Computed values

orthorhombic CsRb3Sr2Ca2As4 (space group Fmm2) was studied in PBEsol+D3(BJ), where its calculated bandgap energy equals 0.96 eV. Within HSE06, orthorhombic LuZnAl (space group Imma) (in the unit cell of LaZnAl) is found to have a calculated bandgap energy of 0.00 eV. Within r2SCAN0, monoclinic Ag2HgGeS3Te (space group Cm) (under biaxial strain of +3% in the (001) plane, other dimensions fixed) (remark: doubtful) is found to have a calculated bandgap energy of 1.63 eV. rock-salt lead monoselenide (space group Fm-3m) (+2.4% (110) biaxial strain) was studied in HSE06, where its calculated bandgap energy equals 0.68 eV. Measurements on unstrained PbSe (NaCl type, Fm-3m) find a band gap of 0.26 eV (at L). monoclinic SrCaPb2TeS3 (space group Pm) was studied in LDA, where its calculated bandgap energy equals 1.44 eV. orthorhombic dicobalt nitride (space group Pnnm) was studied in r2SCAN+SOC, where its calculated bandgap energy equals 0.00 eV. Within HSE06, cubic PtMn (space group Pm-3m) (remark: not the ground state) is found to have a calculated bandgap energy of 0.00 eV. When PtMn (P4/mmm) is measured, the band gap is 0 eV (metallic, no gap). hexagonal ScAgO2 (space group P63/mmc) (at a pressure of 12 GPa) was studied in GW (G₀W₀@r2SCAN), where its calculated bandgap energy equals 3.74 eV. In experiments on ScAgO2 (R-3m) at ambient pressure, the optical gap is 3.8 eV (powder, diffuse reflectance). Within optB86b-vdW, monoclinic Zr4Te3Se (space group C2) is found to have a calculated bandgap energy of 0.00 eV. trigonal B2AsP (space group P3m1) ((3+3) SL) was studied in DD-RSH-CAM, where its calculated bandgap energy equals 1.52 eV. monoclinic Y2GeBr2 (space group C2/m) was studied in rVV10 (remark: doubtful: the gap is so narrow that the bands may be crossed or inverted), where its calculated bandgap energy equals 0.08 eV. Within HISS, tetragonal ZrAgSn (space group I4mm) (in the unit cell of ZrAgAl) is found to have a calculated bandgap energy of 0.00 eV. Within HSE06, tetragonal Mg3Zn2Se5 (space group I-4m2) (uniaxial strain ∥ [110]: +1%) is found to have a calculated bandgap energy of 2.97 eV. Within HSE06, monoclinic AlGa3P3As (space group Pm) is found to have a calculated bandgap energy of 2.04 eV. Within evGW0@r2SCAN, Na2AgAs (space group Cmcm) is found to have a calculated bandgap energy of 1.05 eV. rhombohedral Ba6MgZnO8 (space group R32) was studied in HISS+SOC, where its calculated bandgap energy equals 4.12 eV.